First-principles data

WC predicts that corundum-type Ga₂O₃ has a volume of 9.9 Å³ per atom. In experiments on Ga2O3 (C2/m), the volume is 10.44 Å³/atom (273 K, diffraction).
r2SCAN gives a nanosheet of MoSSe (remark: doubtful) an E_vac − E_VBM of 5.47 eV.
PBEsol gives hexagonal K₂CdZnAs₂ [No. 187] a lattice parameter a of 4.369 angstrom, a cell parameter along the c axis of 10.08 angstrom, a D_calc of 4.045 g/cm3 and an average nearest-neighbor distance ⟨dNN⟩ of 2.859 angstrom.
PBEsol gives monoclinic Ag₄PdAuSn₂ [No. 6] a volume of 17.7 Å³ per atom.
PBEsol gives ReRu [P3m1] (+1.5% biaxial strain in the (0001) plane) a volume of 14.2 Å³ per atom.
EAM (force field) gives rhombohedral Fe₅Ni₃Pt₂ [No. 166] a bulk modulus B of 191 GPa.
LDA gives hexagonal Mo₃InTe₃ [No. 176] (-1.5% biaxial strain in the (0001) plane) a volume of 23.2 Å³ per atom.
PBE gives hexagonal DyMn₃CoB [No. 191] a volume of 13.2 Å³ per atom.
GFN1-xTB (tight binding) predicts that wurtzite GaP [No. 186] (on the lattice of AlP) has a C44 of 31.76 GPa.
PBEsol gives cubic Ti₂CrPt [No. 225] (on the lattice of Ti2MoPt) an average nearest-neighbor distance ⟨dNN⟩ of 2.690 angstrom and an average Cr-site bond length (8 nearest neighbors) of 2.690 angstrom.
PBE predicts that LiZn3SbO6 [R-3c] has a ΔHf of -1.29 eV atom⁻¹.
PBEsol predicts that tetragonal Sr₂MnVO₆ [No. 123] has a volume of 11.0 Å³ per atom.
r2SCAN predicts that YAlGa2N4 [I-4] has a lattice parameter a of 4.692 angstrom, a cell parameter along the c axis of 9.172 angstrom, a D_calc of 5.121 g/cm3, an average nearest-neighbor distance ⟨dNN⟩ of 1.970 angstrom, a shortest bond length from N to its first coordination sphere of 1.916 angstrom and a longest N–neighbour distance in the first coordination sphere of 2.217 angstrom.
PBEsol gives fcc Ru a volume of 13.4 Å³ per atom. When Ru (P63/mmc) is measured, the volume is 13.57 Å³/atom (diffraction).
vdW-DF-cx gives cubic BaTiO₃ (+0.5% uniaxial strain along [110]) (remark: doubtful) a directional harmonic mean hole mass ⟨1/mh*⟩⁻¹ of 1.113 m0.
PBE+D3(BJ) predicts that beta-Sn3N4 [P63/m] (remark: doubtful: the gap is so narrow that the bands may be crossed or inverted) has a calculated min. direct gap of 0.021 eV. In experiments on Sn3N4 (Fd-3m), the band gap is 1.6 eV (powder, soft X-ray absorption and emission spectroscopy).
PBE gives rhombohedral AgFeC₂O₆ [No. 148] (-2% uniaxial strain along [0001]) (remark: not the ground state) a volume of 11.1 Å³ per atom.
PBE predicts that orthorhombic HfZrNb₂Si₄ [No. 47] (at 3 GPa) has a density of states within about 0.2 eV of the Fermi energy of 0.494 states/eV per atom.
PET-OMat-S (machine-learned potential) gives cubic BaSrTi₂O₆ [No. 225] (-0.75% uniaxial strain along [111]) a volume of 12.6 Å³ per atom.
PBEsol gives orthorhombic IrNi₃ [No. 25] a D_calc of 13.29 g/cm3, an average nearest-neighbor distance ⟨dNN⟩ of 2.505 angstrom, a lattice parameter a of 2.577 angstrom, a b-axis length of 4.110 angstrom, a cell parameter along the c axis of 4.345 angstrom and an average Ni-site bond length (12 nearest neighbors) of 2.533 angstrom.
PBE predicts that orthorhombic Zr₂O₃S [No. 25] (-2% biaxial strain in the (001) plane) has a strain energy of 8.691 meV/atom and a mean in-plane stress σ∥ (positive = tensile) of -3.994 GPa.
PBE gives L10 FePd [No. 123] a ΔHf of -0.05 eV atom⁻¹.
PET-OMat-S (machine-learned potential) gives rhombohedral MgPt₂In₃ [No. 160] a bulk modulus B of 84 GPa.
PBE gives gamma-MoC [P-6m2] a lowest zone-center optical phonon frequency (negative if imaginary) of 517.1 1/cm.